Simulation summary

We ran SCAN on MgCdSe2 (Cm) (remark: doubtful: it includes the strain energy of another functional's geometry) and found that its energy of mixing ΔE_mix (reference states: CdSe and MgSe, both in space group F-43m) is 0.788 meV/atom.

We ran rVV10 on rhombohedral Sn3SeS5 (R3) (remark: without LO-TO splitting) and found that its top zone-centre optical mode is 304 1/cm.

We ran r2SCAN+D3(BJ) on HfSn2Te6 (P-3m1) (+1% biaxial strain in the (0001) plane) (remark: without LO-TO splitting) and found that its top zone-centre optical mode is 195 1/cm.

When trigonal InGaN2 (P3m1) (at a pressure of 3 GPa) is calculated with r2SCAN meta-GGA, the lattice constant a is 3.343 angstrom, the unit-cell edge length c is 5.482 angstrom, the crystallographic density Dx is 6.652 g/cm^3, the mean distance to the closest neighbouring atom is 1.986 angstrom, the distance from indium to the closest atom in its first coordination shell is 2.096 angstrom and the longest In bond length in the first coordination shell is 2.164 angstrom.

We ran PET-OMAD-S (machine-learned potential) on hexagonal Ti2In (P63/mmc) and found that its V/N is 17.9 Å³/atom.

We ran SevenNet-l3i5 (machine-learned potential) on Li4AgAu3Se4 (C2/m) and found that its formation energy from the elements is -0.66 eV atom⁻¹.

When CdHgZn2S4 (Cm) is calculated with LDA (VWN), the computed smallest direct gap is 0.729 eV.

We ran HSE06 hybrid DFT on stannite copper cadmium germanium selenide (I-42m) (under biaxial strain of -1.2% in the (001) plane) and found that its computed smallest direct gap is 0.979 eV, its elastic strain energy is 1.672 meV/atom and its half-trace of the in-plane stress tensor (compression negative) is -0.924 GPa. Experiment gives unstrained Cu2CdGeSe4 (I-42m) a band gap of 1.14 eV (powder, external quantum efficiency edge).

When orthorhombic Ta5V (Cmmm) is calculated with HISS, the DOS within ~0.2 eV of EF is 0.900 states/eV per atom.

We ran r2SCAN meta-GGA on BeCdSn2SbAs3 (Cm) and found that its V/N is 26.5 Å³/atom.

We ran vdW-DF-cx on ZrO2 (C2/m) and found that its V/N is 14.8 Å³/atom. As measured, ZrO2 (P21/c) has a volume of 11.88 Å³/atom (diffraction).

When monoclinic TaNb (P21/m) is calculated with PET-OMat-S (machine-learned potential), the GH is 21.97 GPa, the E_Hill is 63.25 GPa, the Poisson's ratio (Voigt–Reuss–Hill average) is 0.440, the longitudinal wave velocity of the polycrystalline aggregate is 4.058 km s⁻¹, the speed of sound (shear waves, polycrystal) is 1.330 km s⁻¹ and the Debye temperature ΘD from the average sound velocity is 171.0 K. In experiments on TaNb (alloy, Im-3m), the Debye temperature is 239 K (calorimetric, T³ term of normal-state heat capacity).

When Pt4Ge4TeS3 (R3) is calculated with DFT (PBEsol), the incompressibility is 143 GPa.

When tetragonal PdNi2Ga (P4/mmm) is calculated with HSE03 (remark: doubtful: it relaxed to a cell whose proportions differ from the given one's by over 8%), the V/N is 12.9 Å³/atom.

We ran DFT (PBEsol) on rhombohedral Mg2ScTaO6 (R3) (under biaxial strain of +1.5% in the (0001) plane) and found that its V/N is 11.2 Å³/atom.

We ran BEEF-vdW on tetragonal YTi5Al4 (P4/mmm) and found that its formation energy from the elements is -0.23 eV atom⁻¹.